DFT results

Task: estimate the evGW@r²SCAN result for AlGa2PS3 [Cm].
Answer: calculated band gap 3.02 eV

Measurements on unstrained MgSc2S4 (Fd-3m) find a band gap of 3.0 eV (powder, 300 K, optical).
Task: estimate the HSE06+D3(BJ) result for MgSc2S4 [R-3m] (+3.6% shear strain between [11-20] and [1-100]).
Answer: calculated band gap 2.65 eV

Task: estimate the r2SCAN result for Pt5PdB2 [Immm].
Answer: calculated band gap 0.00 eV

Task: estimate the PBEsol result for AlCo2Mn [P4_2/mmc].
Answer: calculated band gap 0.00 eV

Q: What does HSE06 give for PdPtSi4 [R-3m]?
A: The calculated band gap is 0.00 eV.

Q: What does optB86b-vdW give for ReLaK2N4 [I-4]?
A: The calculated band gap is 1.96 eV.

Q: What does QSGW give for ZrPbIn2O6 [R3] (lattice parameters set to Sc2PbZrO6 values)?
A: The calculated band gap is 4.69 eV.

Q: What does ωB97X give for C4H12Cl2PtS2 [P2_1/c] (external pressure of 0.5 GPa)?
A: The calculated band gap is 9.16 eV.

Task: estimate the HSE06+D3(BJ) result for CuYP2S6 [P-31c].
Answer: calculated band gap 2.44 eV

In experiments on unstrained Ta2O5 (phase not stated), the band gap is 4.2 eV (300 K).
Q: What does mBJ give for Ta2O5 [Pbam] (uniaxially strained by +2% along [100], zero transverse strain)?
A: The calculated band gap is 4.30 eV.

Q: What does CAM-B3LYP+SOC give for Hg3SnS4 [P-43m] (biaxial ε∥ = -1%, (001) plane)?
A: The calculated band gap is 3.34 eV.

Q: What does PBEsol give for NaO [P6_3/mmc]?
A: The calculated band gap is 1.77 eV.

Q: What does r2SCAN give for TaCrCa2O6 [C2/m]?
A: The calculated band gap is 2.18 eV.

Q: What does HSE06 give for SnAg2SrS3Se [P1] (+0.75% [010] uniaxial strain)?
A: The calculated band gap is 1.12 eV.

Q: What does PBEsol give for Mo9TiZr2 [Immm]?
A: The calculated band gap is 0.00 eV.

Q: What does HSE06+D3 give for Sn3ZrSe8 [P-3m1] (remark: doubtful: the k-points may have missed a band edge, or a crossing of bands)?
A: The calculated band gap is 0.94 eV.